Calculated properties

[r²SCAN] Ti3Bi2 (R-3m): volume = 21.3 Å³ per atom
[BEEF-vdW] CaAl2Te4 (I422): volume = 33.1 Å³ per atom
[SCAN] HfTe (P6_3mc): energy of formation = -0.17 eV per atom
[r²SCAN] InGaPSb (Pmm2), +3% biaxial strain in the (100) plane: volume = 28.4 Å³ per atom
[WC] cubic CsHgCl3: density of states within about 0.2 eV of the Fermi level = 0.134 states/eV per atom
[DD-r2SCANH] BaSr3Cl4I4 (I4mm), on the lattice of BaSr3Cl4Br4: computed smallest direct gap = 4.614 eV
[r²SCAN] K2PtO2 (Cmc2_1) (remark: doubtful): hole mass (harmonic mean over directions) = 2.270 m_e
[HSE06+BSE] wolframite-type magnesium tungstate: binding energy of the lowest direct exciton = 1.067 eV, energy of the lowest bright exciton = 4.032 eV, refractive index at 589 nm with excitons = 2.194 [experimental value: refractive index 2.167 (at 1064 nm, greatest principal value, prisms)]
[PBEsol+D3(BJ)] alpha-Sn (Fd-3m), +1% biaxial strain in the (110) plane: density of states within about 0.2 eV of the Fermi level = 0.064 states/eV per atom, energy relative to the unstrained cell = 1.594 meV/atom, mean in-plane stress, positive in tension = 0.777 GPa
[GGA-PBEsol] TaSn2 (I4/mcm): resistivity from phonons at 300 K (in the basal plane) = 30.87 μΩ cm, resistivity from phonons at 300 K (along c) = 19.23 μΩ cm, electron-phonon coupling constant λ = 0.635, electrons' mean free path at 300 K = 5.508 nm
[r2SCAN+SOC] Ag2CuSbTe4 (I-42m): density of states within about 0.2 eV of the Fermi level = 0.302 states/eV per atom
[optB88-vdW] HgIn4Sb4S (R3m): volume = 35.2 Å³ per atom
[GGA-PBEsol] Zr3NiAgCuAl3 (P-6) (remark: doubtful): resistivity from phonons at 300 K (in the basal plane) = 185.1 μΩ cm, resistivity from phonons at 300 K (along c) = 53.32 μΩ cm, electron-phonon coupling constant λ = 0.414, electrons' mean free path at 300 K = 3.270 nm
[PET-OMat-S (machine-learned potential)] CaMgIn (P4/nmm): lowest optical phonon at the zone centre (negative if imaginary) = 69.17 cm⁻¹
[GGA-PBEsol] Pt3Zn2Sb (P-3m1): elastic constant C33 = 129.7 GPa, elastic constant C44 = 42.15 GPa, Drude plasma energy (mean over directions) = 5.665 eV, Drude plasma energy (in the basal plane) = 5.702 eV, Drude plasma energy (along c) = 5.591 eV, resistivity times mean free path, ρλ (mean over directions) = 12.49 10⁻¹⁶ Ω m²
[GGA-PBEsol] Zr2Si3 (Fdd2): energy of formation = -0.73 eV per atom
[GGA-PBEsol] Ti2VIr2CuGa2 (P-4m2): density of states within about 0.2 eV of the Fermi level = 0.327 states/eV per atom, spin polarisation near the Fermi level = 2.93 %, shear modulus (Hill average) = 76.66 GPa, Young's modulus (Hill average) = 204.0 GPa, elastic constant C11 = 329.2 GPa, elastic constant C12 = 93.68 GPa
[r²SCAN] Hf3SnO8 (I-42m), +3.6% biaxial strain in the (001) plane, other dimensions held (remark: without LO-TO splitting): top optical phonon = 667 cm⁻¹
[PET-MAD-S 1.6 (machine-learned potential)] V2O (P-3m1): lowest optical phonon at the zone centre (negative if imaginary) = -97.08 cm⁻¹
[r²SCAN] WIr3 (Pm-3m): energy of formation = -0.29 eV per atom
[GGA-PBEsol] TiPd2 (Immm): volume = 14.8 Å³ per atom
[r²SCAN] AgGa4AlS8 (P-42m) (remark: without LO-TO splitting): top optical phonon = 441 cm⁻¹
[LDA] Au2PdZn (P4/mmm) (remark: doubtful): mean Fermi velocity = 9.080 10⁵ m/s
[OFR2] LaBiAl2O6 (I4mm): volume = 10.9 Å³ per atom